{"formula": "TiCr3CuTe8", "sg": "R3m", "xc": "AM05", "remark": "doubtful: it includes the strain energy of another functional's geometry", "energy of formation [eV per atom]": -0.22}
{"formula": "La2RhPt3Si4", "sg": "C222", "case": "Sr substituting for La, 1 in 6", "xc": "DFT-HSE06", "density of states within about 0.4 eV of the Fermi level [states/eV per atom]": 0.381}
{"formula": "InGaAl3Sb5(010) surface", "sg": "Imm2", "case": "4.4 Å film", "xc": "HSEsol", "electron affinity [eV]": 3.70}
{"formula": "Mg4Sc3Ag", "sg": "P4/mmm", "case": "point defect Ti_Sc (14-fold site), 1 in 12", "xc": "DFT-HSE06", "remark": "doubtful: the cells may be in different spin or electronic states, so their differences needn't come from the stated change", "density of states within about 0.4 eV of the Fermi level [states/eV per atom]": 0.504}
{"formula": "BaMgPt2Al(100) surface", "sg": "I-4m2", "case": "4.3 Å film", "xc": "PET-OMAD-S (machine-learned potential)", "surface energy [J/m²]": 0.85}
{"formula": "PtCoO2 delafossite", "case": "point defect Ni_Co, 14.3% Ni", "xc": "DFT-r2SCAN", "density of states within about 0.4 eV of the Fermi level [states/eV per atom]": 0.244, "spin polarisation near the Fermi level [%]": 32.76, "net spin moment of the cell [μB]": 1.795, "largest spin moment on one atom [μB]": 1.465}
{"formula": "LiAgAl2Sn2Se8", "sg": "Imm2", "xc": "OFR2", "median energy of the optical transitions [eV]": 4.043}
{"formula": "CoPd3(100) surface", "sg": "I4/mmm", "case": "5.7 Å film", "xc": "DFT-HSE06", "remark": "doubtful: it includes the strain energy of another functional's geometry", "surface energy [J/m²]": 1.37}
{"formula": "YPt4Ge", "case": "(001) film, about 14 Å thick (on the ordered crystal's own axes), with La for the outermost Y", "xc": "DFT-r2SCAN", "work function [eV]": 3.10}
{"formula": "Sc2IrCoGa4(010) surface", "sg": "Amm2", "case": "6.1 Å film", "xc": "BLYP", "work function [eV]": 3.58}
{"formula": "Ag4TiSe4", "sg": "I-4", "case": "I substituting for Se, 1 in 20", "xc": "DFT-PBEsol", "remark": "doubtful: the moment doesn't fit the electron count, so bands are partly filled on this k-mesh", "calculated widest gap near the Fermi level [eV]": 0.737, "calculated gap between filled and empty levels [eV]": 0.000}
{"formula": "Rb4Li4SeSTe2", "sg": "I4mm", "xc": "DFT (LDA)", "remark": "doubtful: it includes the strain energy of another functional's geometry", "energy of mixing from Rb2Li2SeTe and Rb2Li2STe in the P4mm structure [meV/atom]": 0.030}
{"formula": "Ba2TiRuO6", "sg": "I4/mmm", "case": "neutral point defect Va_O, 30-atom cell", "xc": "DFT-HSE06", "net spin moment of the cell [μB]": 6, "largest spin moment on one atom [μB]": 1.985}
{"formula": "Ba6PdAg5", "sg": "C2/m", "case": "neutral point defect Pd_Ag (next to 8 Ba), 36-atom cell, from the pure elements", "xc": "DFT-r2SCAN", "defect formation energy [eV]": -0.67}
{"formula": "ZrNiCuSi2(100) surface", "sg": "I-4m2", "case": "5.6 Å film", "xc": "DFT (LDA)", "density of states within about 0.2 eV of the Fermi level [states/eV per atom]": 0.942}
{"formula": "Ti2Ag", "sg": "I4/mmm", "case": "point defect Sb_Ti, 1 in 18", "xc": "DFT-PBEsol", "density of states within about 0.4 eV of the Fermi level [states/eV per atom]": 0.831}
{"formula": "InGaPSb(010) surface", "sg": "Cm", "case": "8.5 Å film", "xc": "DFT-PBEsol", "surface energy [J/m²]": 0.50}
{"formula": "In2GaPSb2", "sg": "P3m1", "xc": "DFT-r2SCAN", "calculated band gap [eV]": 0.00}
{"formula": "Au6Si", "sg": "P4/mmm", "case": "neutral Au vacancy (site 2 of 3), 28-atom cell", "xc": "DFT-HSE06", "density of states within about 0.4 eV of the Fermi level [states/eV per atom]": 0.280}
{"formula": "WMo3S2Te6", "sg": "Cm", "case": "neutral point defect Va_Te (site 5 of 6), 24-atom cell", "xc": "rVV10", "calculated gap between filled and empty levels [eV]": 0.000}
{"formula": "Pt3Cu(11-20) surface", "sg": "R-3m", "case": "5.4 Å film", "xc": "DFT-PBEsol", "calculated band gap [eV]": 0.00}
{"formula": "FeB-type LaSi", "sg": "Pnma", "case": "(001) surface, 9.0 Å film", "measured": "bulk LaSi (Pnma): band gap = 0 eV (a metal, no gap)", "xc": "DFT-PBEsol", "calculated band gap [eV]": 0.00}
{"formula": "Ti3IrCo2", "sg": "P4/mmm", "case": "point defect Pd_Co, 1 in 8", "xc": "DFT-r2SCAN", "density of states within about 0.4 eV of the Fermi level [states/eV per atom]": 0.795, "spin polarisation near the Fermi level [%]": 36.20, "net spin moment of the cell [μB]": 9.443, "largest spin moment on one atom [μB]": 1.596}
{"formula": "Ta3B2As", "sg": "P63/mmc", "case": "neutral point defect B_As, 36-atom cell", "xc": "DFT-PBEsol", "density of states within about 0.4 eV of the Fermi level [states/eV per atom]": 0.292}